{"formula": "phenakite-type lithium orthomolybdate", "xc": "B3LYP", "computed E_g^dir [eV]": 6.35}
{"formula": "ilmenite cobalt titanium trioxide", "measured": "volume = 10.31 Å³/atom (diffraction)", "xc": "r2SCAN", "volume [Å3/atom]": 10}
{"formula": "NaH3Se2O6", "sg": "P21/c", "case": "on the r2SCAN structure", "measured": "optical gap = 4.9 eV (single crystal, 298 K, approximate value, optical absorption edge)", "xc": "HISS", "computed E_g^dir [eV]": 6.70}
{"formula": "β-lithium metagallate", "measured": "band gap = 5.2 eV", "xc": "r2SCAN0", "computed bandgap energy [eV]": 6.3}
{"formula": "tetragonal copper indium ditelluride", "sg": "I4̄2d, #122", "measured": "Young's modulus = 64 GPa (chalcopyrite, ultrasound), Poisson's ratio = 0.313", "xc": "BLYP", "G (polycrystalline average) [GPa]": 18.1, "Young's modulus of a randomly oriented polycrystal [GPa]": 46.1, "isotropic Poisson's ratio": 0.274, "C11 [GPa]": 49.6, "C12 [GPa]": 26.7, "C13 [GPa]": 26.1}
{"formula": "orthorhombic titanium(III) oxide chloride", "sg": "Pmmn, #59", "measured": "optical gap = 2.0 eV (at an unstated temperature, by optical spectroscopy)", "xc": "revPBE", "remark": "it relaxed far from the starting structure", "computed bandgap energy [eV]": 0.0}
{"formula": "triclinic NaYbP₂S₆", "sg": "P1̄, #2", "xc": "revPBE+D3", "magnetic moment [Bohr magnetons per atom]": 0.1}
{"formula": "tetragonal thallium selenide iodide", "sg": "P4/mnc, #128", "measured": "volume = 37.04 Å³/atom (diffraction)", "xc": "vdW-DF3-opt2", "volume [Å3/atom]": 37}